First-principles data

When orthorhombic Ga2Al2PBi3 [#38] is calculated with r²SCAN (remark: doubtful: two programs disagree under PBEsol; metallic, and in good metals electrons carry most of the heat; the lattice part leaves out scattering by electrons, so may be too high), the isotropic average of the lattice thermal conductivity tensor at 300 K is 8.501 W/(m·K) and the isotopically pure lattice thermal conductivity κ_pure at 300 K, averaged over x, y and z is 8.547 W/(m·K).
We ran r²SCAN on cubic Cd4SO3 [#215] and found that its isotropic average of the lattice thermal conductivity tensor at 300 K is 6.702 W/(m·K) and its isotopically pure lattice thermal conductivity κ_pure at 300 K, averaged over x, y and z is 6.850 W/(m·K).
We ran r²SCAN on BaCu2O2 [I41/amd] and found that its isotropic average of the lattice thermal conductivity tensor at 300 K is 2.980 W/(m·K), its lattice thermal conductivity κ⊥ (normal to c) at 300 K is 3.333 W/(m·K), its lattice thermal conductivity in the c direction at 300 K is 2.275 W/(m·K) and its isotopically pure lattice thermal conductivity κ_pure at 300 K, averaged over x, y and z is 2.996 W/(m·K).
We ran PET-OMAD-S (machine-learned potential) on tetragonal Al2AsBi [#122] and found that its isotropic average of the lattice thermal conductivity tensor at 300 K is 11.47 W/(m·K), its lattice thermal conductivity κ⊥ (normal to c) at 300 K is 12.07 W/(m·K), its lattice thermal conductivity in the c direction at 300 K is 10.27 W/(m·K) and its isotopically pure lattice thermal conductivity κ_pure at 300 K, averaged over x, y and z is 11.47 W/(m·K).
When tetragonal Zn2MgSSe2 [#119] (biaxially strained by +3% in the (100) plane) is calculated with r²SCAN, the isotropic average of the lattice thermal conductivity tensor at 300 K is 10.95 W/(m·K), the lattice thermal conductivity κ⊥ (normal to c) at 300 K is 12.47 W/(m·K) and the isotopically pure lattice thermal conductivity κ_pure at 300 K, averaged over x, y and z is 11.36 W/(m·K).
We ran r²SCAN on tetragonal magnesium zinc oxide Mg3ZnO4 [#129] (biaxially strained by -2.25% in the (001) plane) and found that its isotropic average of the lattice thermal conductivity tensor at 300 K is 24.30 W/(m·K), its lattice thermal conductivity κ⊥ (normal to c) at 300 K is 28.79 W/(m·K), its lattice thermal conductivity in the c direction at 300 K is 15.33 W/(m·K) and its isotopically pure lattice thermal conductivity κ_pure at 300 K, averaged over x, y and z is 25.64 W/(m·K).
We ran PET-OMat-S (machine-learned potential) on rhombohedral aluminum nitride AlN [#160] and found that its isotropic average of the lattice thermal conductivity tensor at 300 K is 195.9 W/(m·K), its lattice thermal conductivity κ⊥ (normal to c) at 300 K is 218.4 W/(m·K) and its isotopically pure lattice thermal conductivity κ_pure at 300 K, averaged over x, y and z is 196.1 W/(m·K). In experiments on AlN (P63mc), the thermal conductivity is 285 W/(m K) (300 K). In experiments on AlN (hexagonal, P63mc), the thermal conductivity is 285 W/(m K).
We ran PET-MAD-S 1.6 (machine-learned potential) on ScInN2 [I41/amd] (at 5 GPa) and found that its isotropic average of the lattice thermal conductivity tensor at 300 K is 17.97 W/(m·K), its lattice thermal conductivity κ⊥ (normal to c) at 300 K is 18.36 W/(m·K), its lattice thermal conductivity in the c direction at 300 K is 17.18 W/(m·K) and its isotopically pure lattice thermal conductivity κ_pure at 300 K, averaged over x, y and z is 17.98 W/(m·K).
We ran PET-OMAD-S (machine-learned potential) on orthorhombic Al5P2As2Sb [#44] (at 6 gigapascals) and found that its isotropic average of the lattice thermal conductivity tensor at 300 K is 16.87 W/(m·K) and its isotopically pure lattice thermal conductivity κ_pure at 300 K, averaged over x, y and z is 16.94 W/(m·K).
We ran PET-OMAD-S (machine-learned potential) on trigonal rubidium scandium sulfide RbScS2 [#164] and found that its isotropic average of the lattice thermal conductivity tensor at 300 K is 4.441 W/(m·K), its lattice thermal conductivity κ⊥ (normal to c) at 300 K is 5.113 W/(m·K), its lattice thermal conductivity in the c direction at 300 K is 3.099 W/(m·K) and its isotopically pure lattice thermal conductivity κ_pure at 300 K, averaged over x, y and z is 4.464 W/(m·K).
When cubic indium aluminum arsenide In7AlAs8 [#216] is calculated with PET-MAD-S 1.6+D3(BJ) (machine-learned potential), the isotropic average of the lattice thermal conductivity tensor at 300 K is 15.01 W/(m·K) and the isotopically pure lattice thermal conductivity κ_pure at 300 K, averaged over x, y and z is 15.03 W/(m·K).
We ran PET-OMat-S (machine-learned potential) on tetragonal NbAsO5 [#85] and found that its isotropic average of the lattice thermal conductivity tensor at 300 K is 6.984 W/(m·K), its lattice thermal conductivity κ⊥ (normal to c) at 300 K is 8.230 W/(m·K), its lattice thermal conductivity in the c direction at 300 K is 4.490 W/(m·K) and its isotopically pure lattice thermal conductivity κ_pure at 300 K, averaged over x, y and z is 6.991 W/(m·K).
When cubic Zn4S3O [#215] is calculated with GGA-PBEsol (remark: doubtful), the isotropic average of the lattice thermal conductivity tensor at 300 K is 21.09 W/(m·K) and the isotopically pure lattice thermal conductivity κ_pure at 300 K, averaged over x, y and z is 22.33 W/(m·K).
We ran GGA-PBEsol on cubic magnesium telluride MgTe [#216] and found that its isotropic average of the lattice thermal conductivity tensor at 300 K is 11.16 W/(m·K) and its isotopically pure lattice thermal conductivity κ_pure at 300 K, averaged over x, y and z is 11.51 W/(m·K).
We ran PET-OMat-S (machine-learned potential) on chalcostibite CuSbS2 (+0.5% [001] uniaxial strain) and found that its isotropic average of the lattice thermal conductivity tensor at 300 K is 2.408 W/(m·K) and its isotopically pure lattice thermal conductivity κ_pure at 300 K, averaged over x, y and z is 2.414 W/(m·K). When unstrained CuSbS2 (Pnma) is measured, the thermal conductivity is 1.5 W/(m K) (300 K).
We ran PET-OMat-S+D3(BJ) (machine-learned potential) on 1T-HfSe2 [#164] (-0.5% [0001] uniaxial strain) and found that its isotropic average of the lattice thermal conductivity tensor at 300 K is 6.802 W/(m·K), its lattice thermal conductivity κ⊥ (normal to c) at 300 K is 9.093 W/(m·K), its lattice thermal conductivity in the c direction at 300 K is 2.220 W/(m·K) and its isotopically pure lattice thermal conductivity κ_pure at 300 K, averaged over x, y and z is 6.880 W/(m·K).
When defect chalcopyrite Al2ZnTe4 is calculated with PET-MAD-S 1.6 (machine-learned potential), the isotropic average of the lattice thermal conductivity tensor at 300 K is 6.798 W/(m·K), the lattice thermal conductivity κ⊥ (normal to c) at 300 K is 6.532 W/(m·K), the lattice thermal conductivity in the c direction at 300 K is 7.328 W/(m·K) and the isotopically pure lattice thermal conductivity κ_pure at 300 K, averaged over x, y and z is 7.038 W/(m·K).
We ran GGA-PBEsol on rhombohedral Zn4HgS4Te [#160] (remark: doubtful) and found that its isotropic average of the lattice thermal conductivity tensor at 300 K is 3.232 W/(m·K), its lattice thermal conductivity κ⊥ (normal to c) at 300 K is 4.251 W/(m·K), its lattice thermal conductivity in the c direction at 300 K is 1.195 W/(m·K) and its isotopically pure lattice thermal conductivity κ_pure at 300 K, averaged over x, y and z is 3.330 W/(m·K).
We ran r²SCAN on trigonal aluminum tungsten oxide Al2WO6 [#162] (remark: doubtful) and found that its isotropic average of the lattice thermal conductivity tensor at 300 K is 22.93 W/(m·K), its lattice thermal conductivity κ⊥ (normal to c) at 300 K is 21.39 W/(m·K) and its isotopically pure lattice thermal conductivity κ_pure at 300 K, averaged over x, y and z is 23.17 W/(m·K).
We ran PET-OMat-S (machine-learned potential) on tetragonal Al2GaP2Sb [#119] (biaxially strained by +1% in the (001) plane) and found that its isotropic average of the lattice thermal conductivity tensor at 300 K is 22.36 W/(m·K), its lattice thermal conductivity κ⊥ (normal to c) at 300 K is 26.64 W/(m·K) and its isotopically pure lattice thermal conductivity κ_pure at 300 K, averaged over x, y and z is 22.93 W/(m·K).
We ran GGA-PBEsol on tetragonal TiGeO4 [#119] (remark: doubtful: two programs disagree under PBEsol) and found that its isotropic average of the lattice thermal conductivity tensor at 300 K is 19.80 W/(m·K), its lattice thermal conductivity κ⊥ (normal to c) at 300 K is 22.21 W/(m·K), its lattice thermal conductivity in the c direction at 300 K is 14.96 W/(m·K) and its isotopically pure lattice thermal conductivity κ_pure at 300 K, averaged over x, y and z is 20.11 W/(m·K).
We ran PET-OMat-S (machine-learned potential) on tetragonal indium bismuth phosphide In8Bi3P5 [#119] (remark: metallic, and in good metals electrons carry most of the heat; the lattice part leaves out scattering by electrons, so may be too high) and found that its isotropic average of the lattice thermal conductivity tensor at 300 K is 2.579 W/(m·K), its lattice thermal conductivity κ⊥ (normal to c) at 300 K is 2.449 W/(m·K), its lattice thermal conductivity in the c direction at 300 K is 2.840 W/(m·K) and its isotopically pure lattice thermal conductivity κ_pure at 300 K, averaged over x, y and z is 2.582 W/(m·K).
We ran GGA-PBEsol on tetragonal beryllium magnesium tin arsenide BeMgSn2As4 [#82] (remark: doubtful) and found that its isotropic average of the lattice thermal conductivity tensor at 300 K is 11.89 W/(m·K), its lattice thermal conductivity κ⊥ (normal to c) at 300 K is 12.00 W/(m·K), its lattice thermal conductivity in the c direction at 300 K is 11.68 W/(m·K) and its isotopically pure lattice thermal conductivity κ_pure at 300 K, averaged over x, y and z is 12.20 W/(m·K).
We ran PET-MAD-S 1.6+D3(BJ) (machine-learned potential) on O3-NaCoO2 [R-3m] and found that its isotropic average of the lattice thermal conductivity tensor at 300 K is 44.29 W/(m·K), its lattice thermal conductivity κ⊥ (normal to c) at 300 K is 58.50 W/(m·K), its lattice thermal conductivity in the c direction at 300 K is 15.86 W/(m·K) and its isotopically pure lattice thermal conductivity κ_pure at 300 K, averaged over x, y and z is 44.32 W/(m·K). In experiments on NaCoO2 (R-3m), the thermal conductivity is 37 W/(m K) (in the basal plane, 300 K).